DFT results

formula	symmetry	case	measured	functional	remark	result
Cs4IrS4	C2/m	[100] axis strained uniaxially by -1.5%	-	hybrid DFT (HSE06)	not the ground state	highest spin magnetic moment among all atomic sites 1.465 μ_B; energy relative to the unstrained structure 0.433 meV/atom; uniaxial stress (+ tensile, − compressive) -0.256 GPa
MoRu5Si4	P4/mmm	-	-	DFT (r2SCAN)	-	volume 13 Å3/atom
tetragonal Heusler Rh2CoSb	-	-	-	RPA@PBEsol	doubtful: it includes the strain energy of another functional's geometry	formation energy from the elements -0.2 eV per atom
PuRu	Pm-3m	[110] axis strained uniaxially by +2.4%	-	PET-OMat-S (machine-learned potential)	-	lowest zone-center optical phonon frequency (negative if imaginary) 112.3 cm⁻¹
Zr3Si	Pmmn	-	Zr3Si (Ti3P type, P42/n): band gap 0 eV (a metal, no gap)	DFT-PBEsol	-	calculated band gap 0.0 eV
Sc3YN2	P63/mmc	(0001) in-plane biaxial strain of +1.2%	-	PET-MAD-S 1.6 (machine-learned potential)	-	energy relative to the unstrained structure 3.684 meV/atom; direction-averaged in-plane stress σ_ip (positive for tension) 2.877 GPa
MgSnO3	P4mm	in the MgTiO3 lattice	-	DFT (LDA)	-	electron band mass 0.26 m_0
InAsS	C2/m	-	-	rev-vdW-DF2	-	calculated minimum direct band gap 1.135 eV
SbNO2F6	Cmmm	at a pressure of 4 GPa	-	r²SCAN+D3(BJ)	doubtful: two programs disagree under rev-vdW-DF2	volume 11 Å3/atom
C12H12S4	P21/c	at 8 GPa	C12H12S4 (P21/c) at ambient pressure: volume 10.66 Å³/atom (296 K, diffraction)	DFT (LDA)	doubtful: the cell isn't fully relaxed	volume 8 Å3/atom
CaMg2Ag4	I4/mmm	on the lattice of BaMg2Ag4	-	PBEsol+U+SOC	doubtful	mean density of states in a window of roughly ±0.2 eV centred on E_F 0.355 states/eV per atom
VCo4Ga3	Cmcm	at 10 GPa	-	DFT-PBEsol	-	longest V–neighbour distance in the first coordination sphere 2.442 Å; change in cell volume -4.237 %
CFN	I4mm	at a pressure of 4 GPa	-	r²SCAN+D3(BJ)	-	volume 13 Å3/atom
ZrRuCoGa	F-43m	-	-	DFT (LDA)	-	formation energy from the elements -0.6 eV per atom
HfTi2Si3	P-1	-	-	MS-PBEl	doubtful: it includes the strain energy of another functional's geometry	energy relative to the C2 ordering -1.380 meV/atom
MgZn2O3	P3m1	+2.4% uniaxial deformation along [11-20], cell otherwise fixed	MgZn2O3 (alloy, P63mc): band gap 3.99 eV (film, optical transmission)	optB88-vdW	-	calculated band gap 1.2 eV
ordered In0.5Ga0.5Se	P4/mmm	-	-	hybrid DFT (HSE06)	doubtful: it includes the strain energy of another functional's geometry	formation energy from the elements -0.4 eV per atom
CeIr3B	Pm-3m	(001) in-plane biaxial strain of -0.8%	-	DFT-PBEsol	-	magnetic moment 0.0 Bohr magnetons per atom
ReFeGe	P63/mmc	-	-	rSCAN	-	calculated band gap 0.0 eV
TlGa2	I4/mmm	-	-	OFR2	-	volume 22 Å3/atom
Cu2GeS3	Cm	Cm order	-	DFT (r2SCAN)	-	volume 18 Å3/atom
TiNiGe	P-6m2	-	TiNiGe (NiTiSi type, Pnma): density 7.11 g/cm³ (293 K, X-ray density, X-ray diffraction)	DFT (r2SCAN)	-	crystal density 7.260 g/cm³; mean nearest-neighbour (NN) spacing 2.469 Å; unit-cell edge length a 4.036 Å; c 2.906 Å; mean bond length between the Ni site and its 3 nearest neighbours 2.330 Å
MgZn2Cl6	C2/m	(001) in-plane biaxial strain of -2.25%	-	SCAN+rVV10	-	calculated minimum direct band gap 5.164 eV
InBAl2N4	P3m1	-	-	hybrid DFT (HSE06)	-	calculated band gap 2.3 eV
ordered MoTa0.5Nb0.5As3	Cm	-	-	hybrid DFT (HSE06)	-	volume 18 Å3/atom
Y2CN2O2	P-3m1	-	-	r²SCAN0	-	calculated band gap 6.1 eV
VBr3	C2/m	spin-polarized, FM	-	PBEsol+SOC	-	mean density of states in a window of roughly ±0.4 eV centred on E_F 0.807 states/eV per atom; highest spin magnetic moment among all atomic sites 1.922 μ_B; highest atom-resolved orbital moment m_L in absolute value 0.069 μ_B
orthorhombic CaZrO3	Pnma	-	Young's modulus 180 GPa (ceramic)	MACE-MPA-0 (machine-learned potential)	-	Voigt–Reuss–Hill shear modulus 79.01 GPa; VRH-averaged elastic modulus E 200.9 GPa; polycrystalline Poisson's ratio ν (Hill average) 0.272; polycrystalline longitudinal elastic wave velocity v_l 7.519 km/s; transverse sound velocity v_t of the polycrystalline aggregate 4.210 km/s; Debye characteristic temperature from elastic data 588.0 K
NaSbS2	P4/mmm	-	NaSbS2 (P-1): volume 23.95 Å³/atom (diffraction)	SevenNet-0 (machine-learned potential)	-	volume 22 Å3/atom
LiInO2	R-3m	-	-	DFT (LDA)	-	volume 13 Å3/atom
Mg2SiGeO6	P1	-1.5% uniaxial strain along [001]	-	DFT (r2SCAN)	-	longest Mg–neighbour distance in the first coordination sphere 2.283 Å; mean transverse normal strain 0.880 %
Co2PtNi	Pmmm	-	-	SOGGA	-	magnetic moment 1.1 Bohr magnetons per atom